DFT results

We ran r2SCAN+U on cubic CrK₂Cl₆ [Fm3̄m] and found that its atomic volume is 25.5 Å³/atom.
When RbPtH [Cmcm] is calculated with DFT (r2SCAN), the atomic volume is 23.9 Å³/atom.
We ran r2SCAN+U on KBa2CoO5 [P-1] and found that its atomic volume is 17.5 Å³/atom.
We ran DFT (r2SCAN) on Y3Mg3Ga2Si [P-6] and found that its atomic volume is 22.1 Å³/atom.
When orthorhombic TlCdPtSr₅ [Ima2] is calculated with DFT (r2SCAN), the atomic volume is 35.7 Å³/atom.
When Na3FeV2O8 [P-3] is calculated with DFT (r2SCAN), the atomic volume is 12.5 Å³/atom.
When Eu4Bi3 [I-43d] is calculated with r2SCAN+rVV10, the atomic volume is 33.7 Å³/atom.
We ran r2SCAN+rVV10 on orthorhombic VK₃S₄ [Cmc2₁] and found that its atomic volume is 27.3 Å³/atom. In experiments on VK3S4 (Pnma), the volume is 27.56 Å³/atom (diffraction).
When HfOS [R3m] is calculated with DFT (PBE), the atomic volume is 16.1 Å³/atom.
When tetragonal Al₂TlPS₆ [I4/mcm] is calculated with r2SCAN+rVV10, the atomic volume is 26.9 Å³/atom.
We ran DFT (PBE) on CeBC3 [Amm2] and found that its atomic volume is 10.7 Å³/atom.
We ran DFT (PBE) on cubic MnLiN [F4̄3m] and found that its atomic volume is 9.7 Å³/atom.
We ran r2SCAN+U on rhombohedral W₂MnLa₂Ba₂O₁₂ [R3̄m] and found that its atomic volume is 13.6 Å³/atom.
When WFeB [Pnma] is calculated with DFT (PBE), the atomic volume is 10.5 Å³/atom.
We ran r2SCAN+U+rVV10 on tetragonal WCrSr₂O₆ [I4/m] and found that its atomic volume is 12.6 Å³/atom.
We ran DFT (PBE) on trigonal MnLi₄N₅ [P3̄] and found that its atomic volume is 13.3 Å³/atom.
When cubic V₃TaC₄ [Pm3̄m] is calculated with DFT (r2SCAN), the atomic volume is 9.6 Å³/atom.
We ran hybrid DFT (HSE06) on ThNF [P4/nmm] and found that its atomic volume is 16.4 Å³/atom.
We ran r2SCAN+rVV10 on NaRuTeO6 [P2/c] and found that its atomic volume is 12.7 Å³/atom.
We ran DFT (PBE) on orthorhombic BiCd₂O₆As [Cmc2₁] and found that its atomic volume is 15.0 Å³/atom.
When monoclinic BaCl₂O₈ [C2/m] is calculated with DFT (r2SCAN), the atomic volume is 14.0 Å³/atom. As measured, BaCl2O8 (Fddd) has a volume of 13.84 Å³/atom (298 K, diffraction).
When hexagonal NbCsBr₃ [P6̄m2] is calculated with r2SCAN+rVV10, the atomic volume is 31.3 Å³/atom.
When parahibbingite (Fe₂O₃H₃Cl) is calculated with DFT (r2SCAN), the atomic volume is 11.1 Å³/atom. Experiment gives Fe2O3H3Cl (Pnma) a volume of 11.50 Å³/atom (293 K, diffraction).
When rhombohedral Al₃Zr₃C₅ [R3m] is calculated with DFT (r2SCAN), the atomic volume is 12.2 Å³/atom.
We ran DFT (PBE) on tetragonal RuNiAs [P4/nmm] and found that its atomic volume is 13.4 Å³/atom.
When triclinic SnK₂Se₃ [P1̄] is calculated with DFT (r2SCAN), the atomic volume is 33.8 Å³/atom.
We ran r2SCAN+rVV10 on rhombohedral Na₂TeI₆ [R3̄] and found that its atomic volume is 38.2 Å³/atom.
When monoclinic WHg₂O₄ [P2/c] is calculated with r2SCAN+rVV10, the atomic volume is 18.7 Å³/atom.
When trigonal Bi₂Eu₂Te₂S₃ [P3̄m1] is calculated with r2SCAN+D3, the atomic volume is 29.1 Å³/atom.
We ran r2SCAN+rVV10 on orthorhombic LaTlBr₆ [F222] and found that its atomic volume is 49.5 Å³/atom.
We ran DFT (PBE) on tetragonal Bi₂TbO₄Br [P4/mmm] and found that its atomic volume is 18.0 Å³/atom. Experimentally, it has a volume of 17.27 Å³/atom (diffraction).
We ran DFT (r2SCAN) on tetragonal MnCuKSe₂ [I4̄m2] and found that its atomic volume is 22.9 Å³/atom.